rhombohedral ScBN2 (space group R3m) by r2SCAN+SOC => calculated bandgap 2.90 eV
tetragonal TiCaO3 (space group P4mm), keeping the PbTiO3 lattice by r2SCAN+SOC => calculated bandgap 2.72 eV [experimental value: unstrained TiCaO3 (Pnma): band gap 3.5 eV (approximate value)]
tetragonal InLiO2 (space group P4/mmm), P = 5 GPa by DFT-LDA => calculated bandgap 0.00 eV [experimental value: InLiO2 (tetragonal, I41/amd) at ambient pressure: band gap 4.0 eV (powder, UV-vis diffuse reflectance)]
cubic Si3Sb4 (space group Fd-3m) by HSEsol => calculated bandgap 0.00 eV
trigonal ordered SnS0.5Se1.5 (space group P-3m1), -0.5% (0001) biaxial strain by HSE06@PBE (remark: doubtful: the k-points may have missed a band edge, or a crossing of bands) => calculated bandgap 1.27 eV
SnO2 (space group P42/nmc) by GLLB-SC => calculated bandgap 2.92 eV [experimental value: SnO2 (P42/mnm): band gap 3.7 eV (n-type)]
orthorhombic SrI2 (space group Pnma) by HSE06@PBE => calculated bandgap 4.71 eV
cubic InNiLi2 (space group F-43m), -2.4% (111) biaxial strain by DFT (PBE) => calculated bandgap 0.00 eV
Mg3Li2Au (space group P-3m1), +0.75% biaxial strain in the (10-10) plane by DFT (PBEsol) => calculated bandgap 0.00 eV
rhombohedral BeSnSe2 (space group R-3m) by r2SCAN meta-GGA => calculated bandgap 0.00 eV
Zr5C2N3 (space group C2/m), on the lattice of Ti5C2N3 by revPBE => calculated bandgap 0.00 eV
tetragonal ordered Ba0.5Sr0.5TiO3 (space group I4mm), [001], [100] shear strain component = +3% by DFT-LDA => calculated bandgap 1.79 eV [experimental value: Ba0.5Sr0.5TiO3 (alloy, Pm-3m): optical gap 3.2 eV (film, spin-coated at 8000 rpm on Si(100), annealed 850 C, reflectance Tauc plot)]
monoclinic VHfS4 (space group P21/m) by LDA (VWN) => calculated bandgap 0.00 eV
FeTe, 2D form, keeping the FeSe lattice by WC => calculated bandgap 0.00 eV
tetragonal ordered Ga0.4Al0.6P (space group I-4m2), P = 1.5 GPa by HSE06 hybrid DFT => calculated bandgap 2.26 eV
orthorhombic ScLaO3 (space group Pnma), uniaxial [100] strain of +3% by HSE06 hybrid DFT => calculated bandgap 5.80 eV [experimental value: unstrained ScLaO3 (Pnma): band gap 6.0 eV (onset of optical conductivity)]
tetragonal ordered Cd0.5Zn0.5SnO2 (space group P4mm) by HSE06@PBE => calculated bandgap 1.50 eV
zinc-blende GaN (space group F-43m) by HSE06 hybrid DFT => calculated bandgap 2.86 eV [experimental value: band gap 3.3 eV (zincblende, 0 K)]
monoclinic ordered KO3I0.5Br0.5 (space group Cm) by DFT (PBE) => calculated bandgap 2.45 eV
hexagonal BiTeCl (space group P63mc), +2% (0001) biaxial strain by GW (G₀W₀@LDA) => calculated bandgap 1.51 eV [experimental value: unstrained BiTeCl (polar hexagonal layered, P63mc): band gap 0.7 eV (optical spectroscopy)]
trigonal Si3As4 (space group P31c), -3.6% biaxial strain parallel to (0001), zero out-of-plane strain by HSE03 (remark: doubtful: the step to a band edge, which was taken from another method's bands, may not hold here) => calculated bandgap 0.29 eV
rock-salt SrS (space group Fm-3m) by GW (G₀W₀@PBEsol) => calculated bandgap 3.92 eV [experimental value: band gap 4.1 eV]
cubic NaAsF6 (space group Fm-3m) by PW91+SOC => calculated bandgap 4.98 eV
Zn3S2Se (space group P3m1), P3m1 order with 17% unlike pairs by DFT (PBEsol) => calculated bandgap 1.44 eV